1. tetragonal Ga2AlNAs2 (space group I-4m2, tetragonal): PET-OMat-S (machine-learned potential) stiffness matrix element C44 55.00 GPa, ν (Hill average) 0.262, calculated Vickers hardness (empirical relation) 6.986 GPa, polycrystalline longitudinal sound velocity 5.471 km/s, aggregate shear-wave velocity VS 3.107 km/s, Debye temperature from elastic constants 384.9 K
2. rhombohedral KYSe2 (space group R-3m, rhombohedral): PET-OMAD-S (machine-learned potential) stiffness matrix element C44 24.87 GPa, ν (Hill average) 0.242, polycrystalline longitudinal sound velocity 4.123 km/s, aggregate shear-wave velocity VS 2.405 km/s, Debye temperature from elastic constants 261.3 K
3. rhombohedral NbTaVC2 (space group R3m, rhombohedral): PET-OMAD-S (machine-learned potential) stiffness matrix element C44 92.26 GPa, ν (Hill average) 0.292, polycrystalline longitudinal sound velocity 6.183 km/s, aggregate shear-wave velocity VS 3.350 km/s, Debye temperature from elastic constants 490.1 K
4. hexagonal La2O3 (space group P-3m1, trigonal): PET-OMAD-S (machine-learned potential) (remark: doubtful: it relaxed to a cell whose proportions differ from the given one's by over 8%) stiffness matrix element C44 79.46 GPa, ν (Hill average) 0.238, polycrystalline longitudinal sound velocity 6.333 km/s, aggregate shear-wave velocity VS 3.711 km/s, Debye temperature from elastic constants 487.8 K [experiment: Debye temperature 433 K]
5. trigonal HfWCN (space group P3m1, trigonal): MACE-MPA-0 (machine-learned potential) stiffness matrix element C44 42.27 GPa, ν (Hill average) 0.324, polycrystalline longitudinal sound velocity 4.758 km/s, aggregate shear-wave velocity VS 2.430 km/s, Debye temperature from elastic constants 362.4 K
6. tetragonal GaAl2N3 (space group I-4m2, tetragonal): PET-OMAD-S (machine-learned potential) stiffness matrix element C44 154.8 GPa, ν (Hill average) 0.259, calculated Vickers hardness (empirical relation) 16.48 GPa, polycrystalline longitudinal sound velocity 8.886 km/s, aggregate shear-wave velocity VS 5.065 km/s, Debye temperature from elastic constants 758.6 K
7. trigonal TiSiC2 (space group P3m1, trigonal): MACE-MPA-0 (machine-learned potential) stiffness matrix element C44 59.42 GPa, ν (Hill average) 0.342, polycrystalline longitudinal sound velocity 8.017 km/s, aggregate shear-wave velocity VS 3.929 km/s, Debye temperature from elastic constants 578.7 K
8. beta-Li3Sb: DFT-LDA stiffness matrix element C44 53.35 GPa, ν (Hill average) 0.182
9. B2 WMo: DFT (PBE) stiffness matrix element C44 122.0 GPa, ν (Hill average) 0.294, polycrystalline longitudinal sound velocity 5.641 km/s, aggregate shear-wave velocity VS 3.047 km/s, Debye temperature from elastic constants 402.0 K
10. SnSi2 (space group P3m1): DFT (PBEsol) stiffness matrix element C44 38.03 GPa, ν (Hill average) 0.252, calculated Vickers hardness (empirical relation) 6.138 GPa, polycrystalline longitudinal sound velocity 5.572 km/s, aggregate shear-wave velocity VS 3.209 km/s, Debye temperature from elastic constants 365.2 K
11. rhombohedral HgZnSTe (space group R3m, rhombohedral): PET-OMat-S (machine-learned potential) stiffness matrix element C44 16.15 GPa, ν (Hill average) 0.314, polycrystalline longitudinal sound velocity 3.350 km/s, aggregate shear-wave velocity VS 1.743 km/s, Debye temperature from elastic constants 190.8 K
12. AlB2-type ZrB2: PET-OMAD-S (machine-learned potential) stiffness matrix element C44 222.7 GPa, ν (Hill average) 0.151, polycrystalline longitudinal sound velocity 8.885 km/s, aggregate shear-wave velocity VS 5.698 km/s, Debye temperature from elastic constants 862.6 K [experiment: C44 248 GPa (hexagonal), Poisson's ratio 0.15 (hexagonal), Debye temperature 585 K (calorimetric, low temperature, acoustic modes only convention, low-temperature heat capacity)]
13. hexagonal Hf3TaB8 (space group P6/mmm, hexagonal): PET-OMAD-S (machine-learned potential) stiffness matrix element C44 228.3 GPa, maximum zone-centre vibrational frequency of the computational cell 780.5 cm-1, ΔE_mix vs. P6/mmm HfB2 and P6/mmm TaB2 -14.12 meV atom⁻¹, ν (Hill average) 0.156, polycrystalline longitudinal sound velocity 6.580 km/s, aggregate shear-wave velocity VS 4.200 km/s
14. chalcopyrite CuGaSe2: DFT (PBEsol) stiffness matrix element C44 42.12 GPa, ν (Hill average) 0.310, polycrystalline longitudinal sound velocity 4.459 km/s, aggregate shear-wave velocity VS 2.340 km/s, Debye temperature from elastic constants 280.1 K [experiment: Debye temperature 262 K (chalcopyrite, low-temperature limit, T to 0 K)]
15. alpha-GeTe (space group R3m, rhombohedral), P = 3 GPa: PET-OMAD-S (machine-learned potential) stiffness matrix element C44 51.35 GPa, ν (Hill average) 0.267, polycrystalline longitudinal sound velocity 3.694 km/s, aggregate shear-wave velocity VS 2.082 km/s, Debye temperature from elastic constants 237.7 K [experiment: GeTe (R3m) at ambient pressure: Poisson's ratio 0.27 (resonant ultrasound spectroscopy at room temperature), longitudinal speed of sound 3.3 km/s (polycrystal, resonant ultrasound spectroscopy), transverse speed of sound 1.8 km/s (polycrystal, resonant ultrasound spectroscopy); GeTe (trigonal, distorted NaCl, R3m) at ambient pressure: Debye temperature 205 K (calorimetric, three-dimensional Debye fit, 50 K to room temperature)]
16. CsCl-type LaHg (space group Pm-3m, cubic): DFT (PBEsol) stiffness matrix element C44 28.02 GPa, ν (Hill average) 0.368, polycrystalline longitudinal sound velocity 2.853 km/s, aggregate shear-wave velocity VS 1.302 km/s, Debye temperature from elastic constants 143.4 K